Computed values

formula & space group & system & method & remark & result & experiment \\
\hline
In2PAs & No. 115 & sheared by +2.25% between the [001] and [100] axes & GGA-PBE & - & calculated band gap 0.00 eV & - \\
VNiSi & No. 216 & - & GGA-PBE & - & calculated band gap 0.00 eV & - \\
SbTaC2 & No. 186 & - & PET-OMat-S (machine-learned potential) & - & energy of formation 0.58 eV/atom & - \\
face-centered cubic cobalt & - & - & PET-OMat-S (machine-learned potential) & - & volume 10.9 Å³/atom & volume 11.13 Å³/atom (291 K, diffraction) \\
KLiH2Te2 & No. 6 & uniaxially strained by -1.6% along [001] & GGA-PBE & - & longest distance from Li to its first shell of neighbours 2.471 Å; mean transverse strain 0.335 % & - \\
HfRhGe & No. 189 & -3% equibiaxial strain in (0001) & GGA-PBEsol & - & volume 15.5 Å³/atom & - \\
Zn4Se2STe & Pm & +1.5% biaxial strain in the (010) plane & GGA-PBE & - & calculated smallest direct gap 0.647 eV & - \\
Nb8Al2C3N3 & P-3m1 & +2.25% uniaxial strain along [0001] & GGA-PBE & - & volume 13.0 Å³/atom & - \\
rhombohedral tungsten disulfide & - & under 0.5 GPa pressure & DFT-LDA & - & lowest optical phonon at the zone centre (negative if imaginary) 301.5 cm⁻¹ & - \\
Ga2AlPAs2 & No. 44 & - & MACE-MPA-0 (machine-learned potential) & - & volume 22.6 Å³/atom & - \\
InGaTe2 & P-6m2 & - & DFT-LDA & - & volume 31.0 Å³/atom & - \\
InBP2 & No. 160 & -1% equibiaxial strain in (0001) & PBE+D3 & - & volume 17.9 Å³/atom & - \\
La2MoSbTe2 & No. 115 & - & GGA-PBE & - & density of states within about 0.2 eV of the Fermi level 0.991 states/eV per atom & - \\
IrSi2 & No. 225 & uniaxially strained by +1.2% along [001] & rSCAN & - & density of states within about 0.2 eV of the Fermi level 0.325 states/eV per atom; mean Fermi velocity 8.523 10⁵ m/s & - \\
FeBi2Se4 & - & sheet, +1.5% biaxial strain in its plane & HSE & - & calculated band gap 0.00 eV & - \\
PdMn & P4/mmm & - & GGA-PBEsol & - & volume 13.9 Å³/atom & volume 14.84 Å³/atom (diffraction) \\
CuAu-ordered InGaSb2 & P-4m2 & - & GGA-PBE & - & volume 33.0 Å³/atom & - \\
Ti2RuNiSi2 & No. 166 & - & DFT-LDA & - & calculated band gap 0.00 eV & - \\
In2GaAl3N6 & No. 156 & under 10 GPa pressure & GGA-PBE & - & lowest optical phonon at the zone centre (negative if imaginary) 53.65 cm⁻¹ & - \\
Ga4Br7 & R-3m & +0.75% biaxial strain in the (0001) plane & r²SCAN & - & mean electron mass 0.60 m_e & - \\
Ce2MnN2Cl2 & No. 139 & - & MACE-MPA-0 (machine-learned potential) & - & bulk modulus 63 GPa & - \\
Cd2ZnSe3 & P3m1 & +0.75% biaxial strain in the (11-20) plane & Stillinger-Weber (force field) & - & energy relative to the unstrained cell 0.993 meV/atom; mean in-plane stress, positive in tension 0.819 GPa & - \\
Bi2Sb2SeTe2S3 & - & freestanding sheet & PBE0@PBE & - & calculated smallest direct gap 1.676 eV & - \\
CsKCdSe2 & No. 115 & - & DFT-LDA & - & elastic Debye temperature 150.2 K & - \\
Ga3PNSb & No. 44 & - & GGA-PBE & - & volume 20.0 Å³/atom & - \\
Ga5InN6 & No. 156 & -0.5% equibiaxial strain in (0001) & r²SCAN & - & mean electron mass 0.16 m_e & - \\
BiCuSeO & No. 129 & under 8 GPa pressure & DFT-LDA & - & volume 15.5 Å³/atom & - \\
SiGeO4 & No. 65 & - & revTPSS & doubtful: it includes the strain energy of another functional's geometry & energy of formation -2.18 eV/atom & - \\
Hf5CrRu10B4 & P4/m & - & GGA-PBE & - & largest spin moment on one atom 0.010 μB & - \\
K5LiS6 & Amm2 & - & GGA-PBE & - & lattice constant a 5.819 Å; lattice constant b 14.92 Å; lattice constant c 8.315 Å; density 1.816 g/cm³; mean distance to the nearest neighbour 2.598 Å & - \\
Al2B3As5 & No. 160 & - & GGA-PBEsol & - & calculated band gap 0.18 eV & - \\
hexagonal tungsten carbide & No. 187 & +1% equibiaxial strain in (0001) & PET-OMat-S (machine-learned potential) & - & lowest optical phonon at the zone centre (negative if imaginary) 553.2 cm⁻¹ & - \\